GW (G₀W₀@PBEsol) gives Cd2SeTe (P-4m2) a calculated Eg (direct) of 1.026 eV.

r²SCAN predicts that Zn₂MgWO₆ (I4/m, #87) has a calculated Eg (direct) of 2.264 eV.

mBJ predicts that ordered Ge₀.₉Si₀.₁ (R3m, #160) (-1.2% biaxial strain in the (0001) plane) has a calculated Eg (direct) of 1.098 eV.

In the lab, Mg0.5Zn0.5O (alloy, P63mc) shows a band gap of 4.5 eV (film). HSE06@PBE gives ordered Mg₀.₅Zn₀.₅O (P3m1, #156) (+0.5% biaxial strain in the (0001) plane) a calculated Eg (direct) of 3.454 eV.

HSE06@PBE gives spinel MgGa₂O₄ (Fd-3m, #227) a calculated Eg (direct) of 4.725 eV.

vdW-DF-C09 gives CuBiO₂ (Immm, #71) (-0.75% biaxial strain in the (010) plane) a calculated Eg (direct) of 0.521 eV.

HSE06@PBE gives ordered AlP₀.₅Sb₀.₅ (R3m, #160) (+1% biaxial strain in the (0001) plane) a calculated Eg (direct) of 0.990 eV.

GGA-PBEsol predicts that Ga2Al2B3As7 (I-4m2) (at 2.5 GPa) has a calculated Eg (direct) of 0.511 eV.